1. Ge2Sb4S3Te5 in Pm: rev-vdW-DF2 (remark: doubtful: the gap is so narrow that the bands may be crossed or inverted) calculated electronic band gap 0.03 eV
2. Ag, substitutional lithium (LiAg), 6.25% Li: PBE a-axis length 4.135 Å, avg. dopant–NN distance (12 neighbors) 2.905 Å, ΔV_atom/V_atom -1.013 %
3. SnPb6S7 in R-3m, phosphorus dopant on a sulfur site (PS) (site 1 of 4), 4.76% P: PBE a-axis length 4.218 Å, cell parameter along the c axis 72.39 Å, avg. dopant–NN distance (6 neighbors) 2.880 Å, ΔV_atom/V_atom -0.530 %
4. ordered Ge0.5Si0.5O2(100) in Cmmm, 6.1 Å film: HSE06@PBE calculated electronic band gap 4.92 eV
5. ordered Sn0.1875Ge0.125Si0.6875 in Cm, neutral tin-on-silicon antisite (SnSi) (site 11 of 11), 48-atom cell, from the pure elements: PET-OMat-S (machine-learned potential) formation enthalpy 0.02 eV
6. Al2CuCo(110) in P4/mmm, 6.1 Å film: PBE average nearest-neighbor distance 2.481 Å, distance between the top and bottom atomic planes of the slab 4.224 Å, separation of the closest pair of atoms 2.401 Å
7. zincblende MgTe: PBE calculated electronic band gap 2.32 eV [observed: band gap = 3.4 eV (zincblende, direct, low temperature)]
8. PtBaSi3 in I4mm, strontium dopant on a barium site (SrBa), 1 in 5: r²SCAN substitutional energy -0.19 eV
9. InP, (110) film, about 8 Å thick, with As for the outermost P: BLYP valence band maximum below the vacuum level 4.62 eV
10. ZrHfGe2O8 in I-4m2: LDA V/N 11.4 Å^3/atom
11. Ge3Si3P4As2, sulfur dopant on an arsenic site (SAs) (next to 2 Ge and 1 Si) in a sheet, 1 in 6: PBEsol a-axis length 3.645 Å, b-axis lattice constant 20.73 Å, vertical distance between the top and bottom atoms 5.086 Å, avg. dopant–NN distance (3 neighbors) 2.329 Å, relative change in area per atom -0.040 %
12. Cd2Zn3S4Te in Imm2: Stillinger-Weber (force field) B0 76 GPa
13. rhombohedral GeTe: LDA calculated smallest direct gap 0.736 eV
14. AlFe2Co3 in P-3m1: EAM (force field) B0 163 GPa
15. CuAl in P4/mmm, neutral aluminum vacancy defect (VAl), under +1.5% of biaxial strain in the (001) plane, 32-atom cell: PBE near-Fermi-level density of states (DOS, window half-width ≈ 0.4 eV) 0.276 states/eV per atom
16. rocksalt InN: PET-MAD-S 1.6 (machine-learned potential) B0 187 GPa [observed: bulk modulus = 170 GPa (rocksalt)]
17. AlGa3As2Sb2 in Pmm2, neutral arsenic-on-gallium antisite (AsGa) (site 3 of 3), 32-atom cell, from the pure elements: PBE formation enthalpy 1.45 eV
18. KSbO3(11-20) in R-3, 8.2 Å film: r²SCAN CBM depth below vacuum 3.85 eV
19. ordered W0.5Mo0.5S2 in Cm: r2SCAN+rVV10 calculated electronic band gap 0.91 eV [observed: W0.5Mo0.5S2 (alloy, P63/mmc): band gap = 1.4 eV (photoluminescence at ambient conditions)]
20. face-centered cubic Ru: PBEsol a-axis length 3.768 Å
21. AlSr3N3(0001) in P6_3/m, 13.3 Å film: HSE06@PBE CBM depth below vacuum 2.61 eV
22. famatinite Cu3SbS4, arsenic dopant on an antimony site (AsSb), 1 in 4: r²SCAN near-Fermi-level density of states (DOS, window half-width ≈ 0.4 eV) 0.260 states/eV per atom
23. ordered PtSe0.25S1.75 in P3m1: PBE calculated smallest direct gap 0.762 eV
24. TiZrBa2O6 in Fm-3m, neutral titanium vacancy defect (VTi), 40-atom cell: revPBE (remark: doubtful: the moment doesn't fit the electron count, so bands are partly filled on this k-mesh) calculated largest gap near EF 1.869 eV, calculated highest occupied to lowest unoccupied eigenvalue gap 0.000 eV [observed: undoped TiZrBa2O6 (alloy, Pm-3m): band gap = 3.3 eV (diffuse reflectance)]
25. ordered W0.5Mo0.5Si2 in P4/mmm: PBE near-Fermi-level density of states (DOS, window half-width ≈ 0.2 eV) 0.081 states/eV per atom
26. HfCdO3(11-20) in R3c, 5.5 Å film: PBE (remark: doubtful: it includes the strain energy of another functional's geometry) surface energy γ 0.98 J/m²
27. Sn2GeSSe5 in Cm: r2SCAN+D3(BJ) a-axis length 19.33 Å, b-axis lattice constant 3.726 Å, cell parameter along the c axis 6.174 Å, ρ 5.505 g/cm^3, average nearest-neighbor distance 2.589 Å, β (conventional cell) 90.18 deg
28. Co2Pd3PtNi2 in Amm2: EAM (force field) V/N 13.0 Å^3/atom
29. marcasite-type RuTe2(100), 13.4 Å film: PBE surface energy γ 1.27 J/m²
30. Ta2C in P-31m: PBEsol (remark: doubtful: it includes the strain energy of another functional's geometry) ΔHf -0.63 eV atom⁻¹ [observed: Ta2C (P-3m1): formation enthalpy = -200.4 kJ/mol (powder, 298 K, torsion-effusion CO equilibrium pressures at 1740-1900 K)]
31. BSbO4 in I41/amd, (110) surface, 6.7 Å film: LDA valence band maximum below the vacuum level 8.35 eV
32. TiHf2CN2 in P3m1: PBE near-Fermi-level density of states (DOS, window half-width ≈ 0.4 eV) 0.306 states/eV per atom